Calculated properties

ZrRuSr$_{2}$O$_{6}$ (space group I4/m, #87) by DFT (PBE) => heat of formation -2.6 eV atom⁻¹
aluminum vanadate (AlVO$_{4}$) (space group Cmmm, #65) by DFT (PBE) => calculated lowest direct bandgap 0.215 eV
InAl2 (space group Immm) by PET-MAD-S 1.6 (machine-learned potential) (remark: without LO-TO splitting) => highest optical phonon frequency at Γ 284 1/cm
cinnabar-phase cadmium telluride, biaxially strained by -1.5% in the (10$\bar{1}$0) plane by DFT (PBE) => average volume per atom 31 Å³/atom [expt.: unstrained CdTe (F-43m): volume 34.01 Å³/atom (diffraction)]
Cd4ZnTe5 (space group Cm) by Stillinger-Weber (force field) (remark: without LO-TO splitting) => highest optical phonon frequency at Γ 256 1/cm
MoAsF (space group P$\bar{6}$m2, #187) by PBE+D3(BJ) => mean density of states in a window of roughly ±0.2 eV centred on E$_{F}$ 0.748 states/eV per atom, spin polarization ratio near the Fermi energy 40.88 %, largest local magnetic moment (spin contribution) 0.524 μ_B
FeZnLuO$_{4}$ (space group R3m, #160) by DFT (r2SCAN) => mean density of states in a window of roughly ±0.2 eV centred on E$_{F}$ 0.196 states/eV per atom, spin polarization ratio near the Fermi energy 39.45 %, largest local magnetic moment (spin contribution) 4.052 μ_B
ordered W$_{0.375}$Mo$_{0.625}$ (space group C2/m, #12) by EAM (force field) => bulk modulus K 291 GPa
1T-hafnium disulfide, uniaxial [1$\bar{1}$00] strain of -1% by r2SCAN+D3(BJ)-ATM => frequency of the lowest Γ-point optical mode (negative values denote imaginary frequencies) 156.3 1/cm, relative permittivity ε$_{r}$ (electronic contribution, averaged over directions) 7.468, direction-averaged n(0) 2.733 [expt.: unstrained HfS2 (P-3m1): electronic permittivity 6.2 (in the basal plane), refractive index 2.49]
NbFePb$_{2}$O$_{6}$ (space group Fm$\bar{3}$m, #225), pressurized to 5 GPa by DFT (r2SCAN) => net spin moment 0.5 Bohr magnetons per atom
NiPdGe$_{2}$ (space group P2$_{1}$/m, #11), biaxially strained by +0.5% in the (001) plane by PET-MAD-S 1.6 (machine-learned potential) => average volume per atom 15 Å³/atom
Sc2MoN2O2 (space group P-6m2), at 2.5 GPa by DFT (PBE) => mean density of states in a window of roughly ±0.2 eV centred on E$_{F}$ 0.271 states/eV per atom, largest local magnetic moment (spin contribution) 0.589 μ_B